First-principles data

When CdZnS2 in P-4m2 is calculated with PET-OMAD-S+D3(BJ) (machine-learned potential) (remark: without LO-TO splitting), the highest-frequency Γ mode without LO–TO splitting is 317 cm-1.

We ran PET-OMAD-S (machine-learned potential) on akimotoite (MgSiO3) in R-3 (remark: without LO-TO splitting) and found that its highest-frequency Γ mode without LO–TO splitting is 774 cm-1. When MgSiO3 (R-3) is measured, the highest zone-centre phonon is 802 cm⁻¹ (powder, 293 K, Raman spectroscopy).

We ran PBEsol on B2AlAs3 in I-4m2 (remark: without LO-TO splitting) and found that its highest-frequency Γ mode without LO–TO splitting is 648 cm-1.

When cristobalite-type BPO4 in I-4 is calculated with PBEsol (remark: without LO-TO splitting), the highest-frequency Γ mode without LO–TO splitting is 1093 cm-1.

When rock-salt lead selenide in Fm-3m (under an applied pressure of 2 GPa) is calculated with PBEsol (remark: without LO-TO splitting), the highest-frequency Γ mode without LO–TO splitting is 68 cm-1. When PbSe (NaCl type, Fm-3m) at ambient pressure is measured, the zone-centre TO phonon is 44 cm⁻¹ (77 K).

We ran PET-OMAD-S (machine-learned potential) on scheelite-type barium molybdate (remark: without LO-TO splitting) and found that its highest-frequency Γ mode without LO–TO splitting is 877 cm-1. Experimentally, it has a highest zone-centre phonon of 892 cm⁻¹ (spontaneous Raman).

We ran PBEsol on atokite (Pd3Sn) (remark: without LO-TO splitting) and found that its highest-frequency Γ mode without LO–TO splitting is 206 cm-1.

We ran LDA on aluminum hydride in R-3c (under an applied pressure of 3 GPa) (remark: without LO-TO splitting) and found that its highest-frequency Γ mode without LO–TO splitting is 1965 cm-1.

When BaAlGeH in P3m1 (at 4 GPa) is calculated with PBEsol (remark: without LO-TO splitting), the highest-frequency Γ mode without LO–TO splitting is 1255 cm-1. In the lab, BaAlGeH (P3m1) at ambient pressure shows a highest zone-centre phonon of 1250 cm⁻¹ (powder, infrared and inelastic neutron scattering).

We ran PBE on aluminum antimonide (remark: without LO-TO splitting) and found that its highest-frequency Γ mode without LO–TO splitting is 304 cm-1. As measured, it has a highest zone-centre phonon of 319 cm⁻¹ (infrared reststrahlen reflectivity).

We ran PET-OMAD-S (machine-learned potential) on cubic perovskite CsCaF3 in Pm-3m (remark: without LO-TO splitting) and found that its highest-frequency Γ mode without LO–TO splitting is 361 cm-1.

We ran LDA on zinc-blende BeSe in F-43m (at 12 GPa) (remark: without LO-TO splitting) and found that its highest-frequency Γ mode without LO–TO splitting is 606 cm-1. In the lab, BeSe (F-43m) shows a highest zone-centre phonon of 501 cm⁻¹ (film, Raman scattering).

We ran PBEsol on TiAgAl2 in P4/mmm (remark: without LO-TO splitting) and found that its highest-frequency Γ mode without LO–TO splitting is 337 cm-1.

We ran PBEsol on wurtzite cadmium sulfide (remark: without LO-TO splitting) and found that its highest-frequency Γ mode without LO–TO splitting is 296 cm-1. In experiments on CdS (F-43m), the highest zone-centre phonon is 246 cm⁻¹ (film, 4.1 nm, 100 K, in situ resonant Raman).

We ran PBEsol on Ge2Si in I4_1/amd (remark: without LO-TO splitting) and found that its highest-frequency Γ mode without LO–TO splitting is 400 cm-1.

When rock-salt tantalum carbide in Fm-3m is calculated with r2SCAN (remark: without LO-TO splitting), the highest-frequency Γ mode without LO–TO splitting is 541 cm-1.